C15H14ON2 in P-1, #2 by HSE06 => computed energy band gap 4.91 eV
SrB4S7 in Pmn21 by HSE06 => computed energy band gap 3.87 eV
ordered Cd0.5Zn0.5Te in I-42d, #122 by HSE06 => computed energy band gap 1.88 eV
bismuth indate in Pnma, #62 by HSE06 => computed energy band gap 3.74 eV
ScSbTe3 in R3m by G0W0 with spin-orbit coupling => computed energy band gap 0.59 eV
lithium niobite (LiNbO2) by DD-RSH-CAM with spin-orbit coupling => computed energy band gap 2.52 eV
Na2GaH5 in I4_1/amd, #141 by HSE06 => computed energy band gap 4.97 eV
pentanickel tetraphosphide in P6_3mc, #186 by r2SCAN => computed energy band gap 0.00 eV
NaBaBS3 in P2_1/c, #14 by G0W0 with spin-orbit coupling => computed energy band gap 4.36 eV
Rb2Li2SiO4 in P-1 by HSE06 => computed energy band gap 5.73 eV
CsK(OH)2 in I4/mcm by HSE06 => computed energy band gap 5.40 eV
SrPbMnS4 in Fdd2, #43 by HSE06 => computed energy band gap 1.95 eV
sodium orthovanadate in Pmn2_1, #31, NSP calculation by r2SCAN+U+rVV10 => computed energy band gap 4.50 eV
CoNi in Fd-3m, #227 by r2SCAN => computed energy band gap 0.00 eV
CsLiMgS2 in I-4m2 by r2SCAN => computed energy band gap 3.82 eV
α-lithium oxide by DD-r2SCANH => computed energy band gap 8.83 eV [measured: band gap = 8.0 eV]
BaCaPb in Pnma, #62 by HSE06 => computed energy band gap 0.59 eV
InGeTe3 in R-3, #148 by HSE06 => computed energy band gap 1.15 eV
wolframite-type ScTaO4 in P2/c by r2SCANh => computed energy band gap 5.59 eV
LiBa2GaS4 in P2_1/m, #11 by r2SCAN+rVV10 => computed energy band gap 2.47 eV [measured: band gap = 3.54 eV (diffuse reflectance)]
Sr2HCl2F in P4/nmm, #129 by HSE06 => computed energy band gap 5.26 eV
MgV4O10 in P-1, #2 by r2SCAN+U => computed energy band gap 1.14 eV
Ta2SbO6F in Imma, #74 by HSE06 => computed energy band gap 3.34 eV
Li3Mg5PbBi3 in R3m by HSE06 => computed energy band gap 0.62 eV
LiCuTe in F-43m, #216 by HSE06 => computed energy band gap 1.98 eV
MgCdSn2As4 in I-4, #82 by G0W0 with spin-orbit coupling => computed energy band gap 0.82 eV
SrZnSnSe4 in I222, #23 by r2SCAN+rVV10 => computed energy band gap 1.97 eV [measured: SrZnSnSe4 (orthorhombic): band gap = 1.82 eV]
Na4Al3Si3O12(OCN) in Ccc2 by HSE06 => computed energy band gap 6.03 eV
Lu2Cu(SO4)2(TeO3)2 in P-1, #2 by HSE06 => computed energy band gap 4.40 eV
Na2Sn2O3 in I2_13, #199 by GW (G0W0@HSE06) => computed energy band gap 1.12 eV
Ca2Mg(CO3)3 in P31c by HSE06 => computed energy band gap 6.69 eV
Li2BaSe2 in P-3m1, #164 by HSE06 => computed energy band gap 3.40 eV